compound & symmetry & system & functional & remark & result & experimental value \\
\hline
CaMgSe$_{2}$ & P4/mmm & - & AM05 & - & theoretical smallest direct gap 1.474 eV & - \\
Cs$_{2}$PdC$_{2}$ & P$\bar{3}$m1 & - & DSH & - & theoretical smallest direct gap 3.309 eV & - \\
stannite Cu$_{2}$CdSnS$_{4}$ & I$\bar{4}$2m & - & PBE0 & - & theoretical smallest direct gap 1.866 eV & band gap 1.38 eV \\
YZnAsO & P4/nmm & - & evGW0@r2SCAN & - & theoretical smallest direct gap 1.917 eV & band gap 1.9 eV (optical) \\
CaCd3O4 & Pm-3m & - & HSE06 & - & theoretical smallest direct gap 2.419 eV & - \\
SnO2 & Ima2 & - & CAM-B3LYP & - & theoretical smallest direct gap 7.238 eV & SnO2 (rutile, P42/mnm): band gap 3.6 eV (single crystal) \\
Cs$_{2}$AgGaCl$_{6}$ & Fm$\bar{3}$m & - & HSE06 & - & theoretical smallest direct gap 2.376 eV & - \\
Mg$_{2}$Cd$_{3}$Se$_{5}$ & R$\bar{3}$m & - & DD-PBE0 & - & theoretical smallest direct gap 1.414 eV & - \\
Li$_{3}$PS$_{4}$ & I$\bar{4}$2m & - & HISS & - & theoretical smallest direct gap 4.648 eV & - \\
ScGa$_{2}$AlN$_{4}$ & P$\bar{4}$m2 & -3% biaxial strain in the (110) plane & HSE06 & - & theoretical smallest direct gap 3.885 eV & - \\
HfPbO$_{4}$ & Pmmm & on the lattice of HfSnO4 & r2SCAN0 & - & theoretical smallest direct gap 3.568 eV & - \\
Cs$_{2}$Hg$_{3}$Hf$_{2}$S$_{8}$ & P$\bar{1}$ & - & r2SCAN+rVV10 & - & theoretical smallest direct gap 2.426 eV & - \\
Mg$_{2}$SeTe & R$\bar{3}$m & +0.5% uniaxial strain along [1-100] & HSE06 & - & theoretical smallest direct gap 2.067 eV; energy relative to the unstrained cell 0.161 meV/atom; uniaxial stress, positive in tension 0.464 GPa & - \\
PbTi2O5 & Pmmn & on the lattice of CaTi2O5 & HSE06 & - & theoretical smallest direct gap 3.493 eV & - \\
RbCaAuS$_{2}$ & Cmme & - & RS-DDH & - & theoretical smallest direct gap 4.291 eV & - \\
In$_{2}$GaAlSe$_{4}$ & C2 & +4.5% biaxial strain in the (001) plane, other dimensions held & HISS & - & theoretical smallest direct gap 2.704 eV & - \\
Zn2SeTe & R3m & - & HISS & - & theoretical smallest direct gap 1.873 eV & ZnSe0.5Te0.5 (alloy, F-43m): band gap 2.3 eV \\
Sr$_{3}$Al$_{2}$As$_{3}$P & C2 & -2.4% uniaxial strain along [100] & HSE06 & - & theoretical smallest direct gap 1.936 eV; energy relative to the unstrained cell 3.798 meV/atom; uniaxial stress, positive in tension -1.886 GPa & - \\
Sc$_{2}$AlN$_{3}$ & Immm & - & AM05 & - & theoretical smallest direct gap 1.520 eV & - \\
Sr$_{2}$HfS$_{4}$ & I4/mmm & on the lattice of Ba2HfS4 & HSE06 & - & theoretical smallest direct gap 1.878 eV; median energy of the optical transitions 6.061 eV & - \\
Ba2ZrSnO6 & Fm-3m & at 2 GPa & DD-RSH-CAM & - & theoretical smallest direct gap 7.298 eV & BaZr0.5Sn0.5O3 (alloy, Pm-3m) at ambient pressure: band gap 4.2 eV (UV-vis diffuse reflectance at room temperature) \\
In4Al2PSb5 & P3m1 & -3% biaxial strain in the (0001) plane & r2SCANh & - & theoretical smallest direct gap 0.156 eV & - \\
rhombohedral Al4C3 & R-3m & -4.5% uniaxial strain along [1-100], other dimensions held & DD-r2SCANH & - & theoretical smallest direct gap 3.058 eV & - \\
CaGe$_{2}$O$_{5}$ & P$\bar{1}$ & - & AM05 & - & theoretical smallest direct gap 2.849 eV & - \\
ZrRuTe & F$\bar{4}$3m & - & N12 & - & theoretical smallest direct gap 1.276 eV & - \\
CdMg$_{3}$ZnS$_{2}$Te$_{3}$ & Cm & - & HISS & - & theoretical smallest direct gap 2.587 eV & - \\
In$_{3}$GaAl$_{2}$As$_{6}$ & Pmm2 & - & GW (G₀W₀@r2SCAN) & - & theoretical smallest direct gap 1.268 eV & - \\
Na$_{2}$LiSb & P6$_{3}$/mmc & - & r2SCAN & - & theoretical smallest direct gap 1.300 eV & - \\
La2Zr2O7 & C2/m & - & DD-RSH-CAM & - & theoretical smallest direct gap 7.280 eV & - \\
Sr$_{2}$HfO$_{4}$ & Pbam & -3% biaxial strain in the (001) plane & N12-SX & - & theoretical smallest direct gap 5.214 eV & - \\
Cd$_{5}$STe$_{4}$ & I$\bar{4}$ & - & PBEsol & - & theoretical smallest direct gap 0.647 eV & - \\
HfS & I4$_{1}$md & - & WC & doubtful: the gap is so narrow that the bands may be crossed or inverted & theoretical smallest direct gap 0.065 eV & - \\